First-principles data

TiSi2 (space group Cmcm), C49 structure, axes a < c < b by DFT (r2SCAN) -> a-axis length 3.526 angstrom, b 13.524 angstrom, unit cell dimension c 3.565 angstrom; vs measured: TiSi2 (Cmcm): a = 3.55, b = 13.49, c = 3.55 Å (film, X-ray diffraction, on the paper's own axes)